Calculated properties

r2SCAN predicts that Zn<sub>2</sub>LiBO<sub>4</sub> (space group I-42m) has a volume of 9.5 Å³/atom.
r2SCAN gives Pb<sub>13</sub>Ca<sub>4</sub>NaSb<sub>2</sub> (space group P4/m) a volume of 29.5 Å³/atom.
HSE06 predicts that Na3SbSe3 (space group P213) has a band gap by HSE06 of 2.75 eV.
an independent-particle absorption spectrum (r2SCAN, shifted to HSE06's gap) predicts that NbOBrCl (space group C2/c) (gap: HSE06, wavelength: 496, thickness: 500) has a calculated height of the onset of absorption above the band gap of 0.32 eV, a refractive index at 496 nm of 2.49 and a birefringence at 496 nm of 0.786.
r2SCAN predicts that MoRa<sub>2</sub>O<sub>5</sub> (space group Pna2<sub>1</sub>) has a net magnetic moment of 0.00 μB/atom.
anisotropic Eliashberg theory in PBEsol gives Sn<sub>5</sub>Ba (space group P6/mmm) a superconducting temperature by anisotropic Eliashberg theory of 3.2 K. In experiments on it, the superconducting temperature is 4.4 K (roughly, by magnetisation and heat capacity, on a single crystal).
r2SCAN predicts that cesium zinc borate fluoride (space group R32) has a density of 3.79 g/cm³, an energy above competing phases of 14 meV/atom and a cohesive energy of 4.61 eV/atom.
r2SCAN+rVV10 predicts that Ge<sub>3</sub>SiAs<sub>4</sub>Se<sub>4</sub> (space group Pnn2) has a lowest optical vibration at Γ of 25 cm⁻¹ and a highest vibration at Γ, with the longitudinal shift of 441 cm⁻¹.
r2SCAN+rVV10 predicts that CaGeO<sub>3</sub> wollastonite has a volume of 14.3 Å³/atom. Experimentally, it has a volume of 14.31 Å³/atom (diffraction).
r2SCAN predicts that Ba<sub>2</sub>PbB<sub>2</sub>O<sub>6</sub> (space group C2/m) has a mean electron effective mass of 0.89 m_e.
a learned potential, Reuss's bound at 300 K, on a structure that the potential relaxed and DFT didn't gives NiMgN (space group P-6m2) a Reuss bulk modulus at 300 K by a learned potential of 94.1 GPa.
r2SCAN gives Nb<sub>2</sub>N (space group Pnnm) a net magnetic moment of 0.00 μB/atom.
r2SCAN gives Lu<sub>5</sub>Ge<sub>3</sub> (space group P6<sub>3</sub>/mcm) a formation energy of -0.87 eV/atom. As measured, it has a formation enthalpy of -0.9649 eV/atom (298.15 K).
r2SCAN+rVV10 predicts that hexagonal In<sub>2</sub>ZnS<sub>4</sub> (space group P6<sub>3</sub>mc) has a density-of-states mass of the electrons of 0.17 mₑ, an electron mass in the lightest direction of 0.17 mₑ, an electron mass in the heaviest direction of 0.19 mₑ, an electrons' distance to the next band at their edge of 0.58 eV, a density-of-states mass of the holes of 2.38 mₑ and a hole mass in the lightest direction of 0.54 mₑ.
r2SCAN with independent particles and HSE06's gap predicts that Sn<sub>2</sub>AgLiTe<sub>3</sub> (space group R3m) (gap: HSE06, wavelength: 589, thickness: 500) has an electronic permittivity by independent particles of 19.66.
a learned potential, on a structure that the potential relaxed and DFT didn't predicts that BiPdK (space group P4/nmm) has a volume by a learned potential, on a structure that it relaxed and DFT didn't of 29.44 Å³ per atom, a formation energy by a learned potential, on a structure that it relaxed and DFT didn't of -0.326 eV per atom and an energy above rivals by a learned potential, on a structure that it relaxed and DFT didn't of 76 meV per atom.